First-principles data

| formula | symmetry | case | experiment | method | remark | result |
|---|---|---|---|---|---|---|
| AgAl intermetallic | P-6m2, #187 | - | - | WC | - | electronic density of states near the Fermi level (within about 0.2 eV) 0.233 states/eV per atom; average vF 9.844 10⁵ m/s |
| Ni3Cu | I4/mmm | - | - | BLYP | - | electronic density of states near the Fermi level (within about 0.2 eV) 1.249 states/eV per atom; average vF 2.127 10⁵ m/s; spin polarization near the Fermi level -68.38 %; largest single-site spin moment (m_max) 0.521 μ_B |
| Co2Ni2As3P | Pmm2, #25 | under an applied pressure of 15 GPa | - | GGA-PBE | - | electronic density of states near the Fermi level (within about 0.2 eV) 0.557 states/eV per atom |
| CdHgBiF (cadmium mercury bismuth fluoride) | P-6m2, #187 | - | - | PBE+D3(BJ) | - | electronic density of states near the Fermi level (within about 0.2 eV) 0.233 states/eV per atom; average vF 6.062 10⁵ m/s |
| TiNb2TaC4 (titanium niobium tantalum carbide) | P2/m, #10 | +1.2% strain applied along the [010] axis | - | r²SCAN | - | electronic density of states near the Fermi level (within about 0.2 eV) 0.337 states/eV per atom; strain energy per atom 2.514 meV/atom; applied uniaxial stress (σ > 0 for tension) 5.975 GPa |
| Sr2MoMnO6 (strontium molybdenum manganese oxide) | P4/mmm, #123 | - | Sr2MoMnO6 (P21/c): ordered moment = 4.17 μB (for Mn, 1.8 K, neutron powder diffraction) | GGA-PBE | doubtful | electronic density of states near the Fermi level (within about 0.2 eV) 0.207 states/eV per atom; spin polarization near the Fermi level -7.51 %; largest single-site spin moment (m_max) 3.171 μ_B |
| CoAuSn8 intermetallic | C222, #21 | -3% strain applied along the [100] axis | - | r²SCAN | - | electronic density of states near the Fermi level (within about 0.2 eV) 0.372 states/eV per atom |
| La2NiO4 | I4/mmm | - | La2NiO4 (P42/ncm): ordered moment = 1.7 μB (for Ni, roughly) | GGA-PBE | - | electronic density of states near the Fermi level (within about 0.2 eV) 0.424 states/eV per atom; spin polarization near the Fermi level -76.85 %; largest single-site spin moment (m_max) 0.925 μ_B |
| La2Sb (lanthanum antimonide) | I4/mmm, #139 | constrained to the Ca2Sb lattice | - | vdW-DF2 | - | electronic density of states near the Fermi level (within about 0.2 eV) 1.446 states/eV per atom |
| ZrTi2N3 | P-3m1 | - | - | GGA-PBE | - | electronic density of states near the Fermi level (within about 0.2 eV) 0.375 states/eV per atom; ħω_p (directional average) 6.802 eV; ħω_p,ab 6.642 eV; Drude plasma energy ħω_p along the c axis 7.112 eV; direction-averaged ρλ 7.673 10⁻¹⁶ Ω m²; in-plane ρλ product 7.896 10⁻¹⁶ Ω m² |
| TiTaRu2 intermetallic | P4/mmm, #123 | under biaxial strain of -2% in the (110) plane | - | optB88-vdW | - | electronic density of states near the Fermi level (within about 0.2 eV) 0.759 states/eV per atom; average vF 3.290 10⁵ m/s |
| PdAuSn8 | C222 | - | - | LDA | - | electronic density of states near the Fermi level (within about 0.2 eV) 0.378 states/eV per atom |
| Ta2Sn intermetallic | P6_3/mmc, #194 | - | - | SCAN | - | electronic density of states near the Fermi level (within about 0.2 eV) 0.727 states/eV per atom |
| famatinite-type Cu3AsSe4 | - | under biaxial strain of +0.75% in the (100) plane | - | GGA-PBE | - | electronic density of states near the Fermi level (within about 0.2 eV) 0.398 states/eV per atom; strain energy per atom 0.510 meV/atom; direction-averaged in-plane stress σip (positive for tension) 0.505 GPa |
| ReMoS2Te2 | P3m1, #156 | - | - | r2SCAN+rVV10 | - | electronic density of states near the Fermi level (within about 0.2 eV) 0.479 states/eV per atom |
| CdPbSe2 | P4mm | at 1 GPa | - | r2SCAN+rVV10 | - | electronic density of states near the Fermi level (within about 0.2 eV) 0.117 states/eV per atom |